DFT results

| formula | space group | case | measured | functional | volume [Å³ per atom] |
|---|---|---|---|---|---|
| MoGeO4 | I-4m2, no. 119 | at 6 GPa | - | AM05 | 11.5 |
| NbW2CN2 | Cm, no. 8 | - | - | rev-vdW-DF2 | 10.5 |
| Sr2SeSO6 | Pm, no. 6 | - | - | PBEsol | 14.5 |
| Ba2YTaO6 | Fm-3m, no. 225 | at 2.5 GPa | - | r2SCAN | 14.9 |
| SiO2 | P6222, no. 180 | - | volume 13.23 Å³/atom (diffraction) | PBE | 14.0 |
| cubic SrTiO3 | - | - | volume 11.85 Å³/atom (diffraction) | BLYP | 12.6 |
| ordered In0.5Ga0.5N | R3m, no. 160 | +0.75% (0001) biaxial strain | - | PBEsol | 13.6 |
| TiPt7Si5Ge3 | Pm, no. 6 | - | - | PBEsol | 15.5 |
| SrLaGaO4 | I4mm, no. 107 | - | - | PBE+D3 | 13.4 |
| HfZrTi2Si4 | Pm, no. 6 | +2.25% (010) biaxial strain | - | SevenNet-l3i5 (machine-learned potential) | 16.8 |
| ordered Sc0.5In0.5N | P4/mmm, no. 123 | - | - | PET-OMAD-S (machine-learned potential) | 11.9 |
| Sr2ScNbO6 | I4/m, no. 87 | uniaxial strain ∥ [100]: -1.5% | - | MACE-MPA-0+D3(BJ) (machine-learned potential) | 13.2 |
| Ge2Sb2STe4 | Cm, no. 8 | - | - | r2SCAN | 31.0 |
| cubic BaZrO3 | Pm-3m | - | volume 14.73 Å³/atom (diffraction) | PBE | 15.1 |
| CsAu3O2 | P-3m1, no. 164 | - | - | PBE | 28.9 |
| Ta2W3VC6 | Cm | -2% biaxial strain in the (010) plane | - | PBEsol | 10.1 |
| PdMg4 | Ccce, no. 68 | - | - | PBE | 22.4 |
| In2GaYN4 | Pm, no. 6 | - | - | MACE-MPA-0 (machine-learned potential) | 15.5 |
| In2Ga3AlSb6 | P3m1, no. 156 | - | - | r2SCAN | 31.1 |
| MgO | Fm-3m, no. 225 | - | volume 9.33 Å³/atom (diffraction) | PBEsol+D3(BJ) | 9.1 |
| CoF2 | P42/mnm, no. 136 | -3% (001) biaxial strain | unstrained CoF2 (P42/mnm): volume 11.69 Å³/atom (diffraction) | PBEsol | 11.1 |
| anatase-type SnO2 | I41/amd, no. 141 | - | SnO2 (P42/mnm): volume 11.92 Å³/atom (diffraction) | vdW-DF-C09 | 14.4 |
| ScCu2InO4 | C2/m, no. 12 | +3.6% (100) biaxial strain | - | SevenNet-0 (machine-learned potential) | 14.4 |
| hexagonal InGaO3 | - | +1% (0001) biaxial strain | unstrained InGaO3 (P63/mmc): volume 11.42 Å³/atom (diffraction) | PBEsol | 11.7 |